DFT results

Crystal; Symmetry; System; measured; Functional; Remark; Result
MgCu2I4; I-42m; -; -; GFN1-xTB (tight binding); without LO-TO splitting; maximum zone-center phonon frequency (no LO-TO splitting) 250 cm-1
KInCl3; R3; -; -; r²SCAN+D3(BJ); -; directional harmonic mean hole mass ⟨1/m_h*⟩⁻¹ 1.472 mₑ
vanadium(II) selenide; P63/mmc; -; -; r²SCAN+SOC; "not the ground state; doubtful: the average over energy may be far from the value at the Fermi level itself, and can even change the other way"; electronic density of states near the Fermi level (within about 0.2 eV) 0.123 states/eV per atom
Zr4NiCu; I422; -; -; SevenNet-l3i5 (machine-learned potential); -; volume per atom 18.9 Å³ per atom
Pd2Pt6Si; Immm; -1% uniaxial strain along [010]; -; r2SCAN meta-GGA; -; "maximum first-shell bond length around silicon 2.733 Å; avg. transverse strain ε_T 0.376 %"
NiAgB2F8; P-3m1; -; -; r2SCAN meta-GGA; -; magnetization M 0.11 Bohr magnetons per atom
Co3Zn2Sn; P-3m1; -; -; r2SCAN meta-GGA; -; "density 9.405 g cm⁻³; mean nearest-neighbour (NN) spacing 2.473 Å; lattice parameter a 4.132 Å; c lattice constant 5.091 Å; mean Sn-site bond distance (CN = 8) 2.538 Å"
CaInBr3; Pnma; -; -; r²SCAN+rVV10; -; directional harmonic mean hole mass ⟨1/m_h*⟩⁻¹ 1.143 mₑ
PtCu5; P2/m; -; -; HSE06 hybrid DFT; -; formation energy per atom -0.11 eV atom⁻¹
Ta2Ag2C; R-3m; -; -; BEEF-vdW; -; formation energy per atom -0.17 eV atom⁻¹
MgAu2SiS2Se2; C2; -; -; DFT (PBEsol); -; volume per atom 22.3 Å³ per atom
zinc aluminate; Cmcm; -; -; GW (G₀W₀@r²SCAN); -; theoretical lowest direct bandgap 6.388 eV
Hf4N2AsS; P-6m2; -; -; MS-PBEl; -; volume per atom 14.6 Å³ per atom
NaScSSe; R3m; on the lattice of NaYSSe; -; HSE06 hybrid DFT; -; theoretical lowest direct bandgap 3.300 eV
Nb2SiC; P63/mmc; +2% biaxial strain in the (0001) plane; -; WC; -; electronic density of states near the Fermi level (within about 0.2 eV) 0.338 states/eV per atom
C20H28S4; P-1; -; volume 9.83 Å³/atom (293 K, diffraction); r²SCAN+D3(BJ); doubtful: the cell isn't fully relaxed; volume per atom 9.3 Å³ per atom